Compound, Space group, System, Method, Remark, Result, experiment
Al4SnSiO10, Amm2, -, PBEsol, -, formation energy -2.75 eV/atom, -
cryolite-type Cl₆Na₃Sc, -, -, PBE, -, calculated widest gap near the Fermi level 4.012 eV; calculated gap between filled and empty levels 4.012 eV, -
Bi₅SbSe₉, -, two-dimensional crystal, HSE06, doubtful, ionization energy 6.18 eV, -
(0 0 1) barium tellurite surface, P2₁/m, 13.5 Å thin film, HSE06@PBE, -, calculated band gap 3.88 eV, "BaTeO3 (P21/m): optical gap = 3.8 eV (from a Tauc plot for direct transitions, at an unstated temperature, by diffuse reflectance, on a powder)"
(0 0 1) B1 silver(I) chloride surface, -, 16.9 Å thin film, HSE06@PBE, -, ionization energy 6.71 eV, AgCl (Fm-3m): ionisation energy = 6 eV (photoemission threshold)
OZr₃, P6₃22, "neutral C interstitial (Cᵢ), O-rich case, periodic cell with 24 atoms", LDA, doubtful: it includes the strain energy of another functional's geometry, formation energy -1.95 eV, -
In2GaP2Sb, P3m1, -, r2SCAN, doubtful: it includes the strain energy of another functional's geometry, formation energy -0.26 eV/atom, -
Sr2ZrTiO6, I4/m, "(100) surface, 5.6 Å film", PBE, -, ionization energy 5.32 eV, -
CoP, Pnma, "(100) surface, 7.5 Å film", PBEsol, -, density of states within about 0.2 eV of the Fermi level 0.645 states/eV per atom, -
(1 0 0) tetragonal hafnium dioxide surface, -, 3.6 Å thin film, PBE+rVV10L, -, electron affinity 2.35 eV, HfO2 (phase not stated): electron affinity = 2.7 eV
L12 Pt3Pb, Pm-3m, -, PW91, -, density of states within about 0.4 eV of the Fermi level 0.309 states/eV per atom, -
MoSeTe, P-6m2, "substitutional Br impurity at the Se site (Br_Se), sublattice concentration 1/8", r2SCAN, doubtful, net spin moment of the cell 1 μB, -
2H-molybdenum diselenide, -, "neutral Mo self-interstitial (Moᵢ), supercell size: 24 atoms", rev-vdW-DF2, -, largest shift of a host atom 0.161 Å, -
As₂GaIn₂P, Cm, -, PET-MAD-S 1.6 (machine-learned potential), -, bulk modulus 61 GPa, -
ordered WSe₀.₂₅S₁.₇₅, -, "neutral S vacancy (V_S) (site 1 of 3) in a sheet, supercell size: 36 atoms", PBE, doubtful, electron affinity 4.22 eV, -
Al2GaAs3, P3m1, "(11-20) surface, 6.0 Å film", PBE0@PBE, -, electron affinity 4.48 eV, -